We ran r²SCAN+rVV10 on ordered Sb2S0.5Se1.5Te (No. 160) and found that its electron effective mass is 0.16 electron masses.
When Eu3Se2Sn2Te3 (No. 12) is calculated with GGA-PBEsol, the volume is 30.2 Å³ per atom.
When MoO2 (No. 205) (at the lattice parameters of RuO2) is calculated with HSE, the magnetic moment is 0.67 μB per atom.
When BiInSe2Te (No. 166) is calculated with r²SCAN+D3(BJ), the volume is 29.1 Å³ per atom.
When Al3MoRu4 (No. 65) (ordered, space group Cmmm, 42% unlike pairs) is calculated with GGA-PBEsol (remark: doubtful: it relaxed to a cell whose proportions differ from the given one's by over 8%), the density of states within about 0.4 eV of the Fermi level is 0.402 states/eV per atom and the energy relative to the I4/mmm order is -2.153 meV/atom.
When Cu3Pt2 (No. 139) is calculated with GGA-PBEsol, the lowest optical phonon at the zone centre (negative if imaginary) is 78.53 cm⁻¹.
When F2Xe (No. 225) is calculated with r²SCAN+D4 (remark: doubtful: a missing or small moment may come from starting with too little spin, or none), the formation energy is 0.28 eV per atom. Experimentally, F2Xe (solid, I4/mmm) has a formation enthalpy of -39 kcal/mol, or -0.564 eV/atom (298 K).
We ran HSE on CaO9Sr2Ti3 (No. 6) and found that its calculated smallest direct gap is 3.722 eV.
When AgAl2LiTe4 (No. 82) is calculated with HSE, the calculated band gap is 2.74 eV.
When α-Li6O6U is calculated with r²SCAN, the volume is 11.4 Å³ per atom. Measurements on Li6O6U (R-3m) find a volume of 11.35 Å³/atom (diffraction).
We ran PBE0 on AgO4Re (No. 110) (remark: doubtful: the cell isn't fully relaxed) and found that its calculated smallest direct gap is 5.114 eV, its shear modulus (Hill average) is 5.45 GPa, its Young's modulus (Hill average) is 15.08 GPa, its elastic constant C11 is 23.42 GPa, its elastic constant C12 is 13.49 GPa and its elastic constant C13 is 28.13 GPa.
We ran GW (G₀W₀@r²SCAN) on Ba3ZrTi2O9 (Amm2) and found that its calculated band gap is 3.55 eV.
We ran AM05 on AsBa2BiPb (No. 36) (remark: doubtful: it includes the strain energy of another functional's geometry) and found that its formation energy is -0.74 eV per atom.
When AlMnNbRh (No. 216) is calculated with r²SCAN, the density is 8.266 g/cm³, the mean distance to the nearest neighbour is 2.627 Å, the lattice constant a is 6.066 Å and the mean distance from the Rh site to its 8 nearest neighbours is 2.627 Å.
We ran evGW0@PBEsol on Cd6O8Zr (No. 225) (at a pressure of 2 GPa) and found that its calculated smallest direct gap is 1.115 eV.
When Co3NiSi4Ta2 (No. 21) is calculated with PBEsol+SOC, the density of states within about 0.2 eV of the Fermi level is 0.611 states/eV per atom, the largest spin moment on one atom is 0.120 μB and the largest orbital moment on one atom, in size is 0.006 μB.
We ran PBEsol+DMFT on FeInIr2 (No. 225) and found that its largest lasting moment of a d shell in the paramagnet is 2.967 μB and its largest instantaneous moment of a d shell is 3.093 μB.
We ran GGA-PBEsol on α-BiLi and found that its formation energy is -0.40 eV per atom.
We ran GGA-PBEsol on ordered PdSi2.5Ge0.5P2 (No. 1) (-3% axial strain in the [010] direction) and found that its energy relative to the unstrained cell is 8.275 meV/atom and its uniaxial stress, positive in tension is -5.156 GPa.
We ran r²SCAN+rVV10 on S4Se2Sn2Zr (No. 12) and found that its lattice constant a is 19.31 Å, its lattice constant b is 3.711 Å, its lattice constant c is 6.072 Å, its density is 4.695 g/cm³, its mean distance to the nearest neighbour is 2.605 Å and its β of the conventional cell is 91.39 °.
We ran GGA-PBEsol on Cu6Rh (No. 69) and found that its density of states within about 0.2 eV of the Fermi level is 0.514 states/eV per atom.
We ran LDA on TaV2Ge2 (P4/mbm) (+2% uniaxial strain along [100]) and found that its volume is 14.2 Å³ per atom.
We ran GAM on CoFe2Ni4 (No. 44) and found that its calculated band gap is 0.00 eV.
When Ca2CrO6Sb (No. 12) is calculated with r²SCAN, the largest spin moment on one atom is 2.817 μB. In the lab, Ca2CrO6Sb (P21/c) shows an ordered moment of 2.564 μB (for Cr, 2 K, neutron powder diffraction).
When AgO5Se2 (No. 15) (ε_biax = -4.5% in the (001) plane) is calculated with r²SCAN+D3(BJ), the volume is 14.5 Å³ per atom.
When InLa3N2 (No. 194) is calculated with PET-OMat-S (machine-learned potential), the bulk modulus is 66 GPa.
When In4AlAs4Sb (Imm2) is calculated with r²SCAN (remark: doubtful: the gap is so narrow that the bands may be inverted), the hole mass (harmonic mean over directions) is 0.058 m_e.
We ran optB88-vdW on ordered Ba3ZnGa0.5In1.5 (No. 71) and found that its calculated band gap is 0.00 eV.
When ordered Hf0.5Ti0.5NiSi (No. 38) (+3% (001) biaxial strain, out-of-plane dimension fixed) is calculated with GGA-PBEsol, the density of states within about 0.2 eV of the Fermi level is 0.671 states/eV per atom, the energy relative to the unstrained cell is 25.94 meV/atom and the mean in-plane stress, positive in tension is 9.299 GPa.
We ran r²SCAN on Al6BInN8 (No. 156) and found that its hole mass (harmonic mean over directions) is 0.798 m_e.
We ran LDA on CsCl-type PbSe (remark: doubtful) and found that its density of states within about 0.2 eV of the Fermi level is 0.509 states/eV per atom.
When MoN4Na2Sn (No. 82) is calculated with r²SCAN (remark: doubtful), the hole mass (harmonic mean over directions) is 2.012 m_e.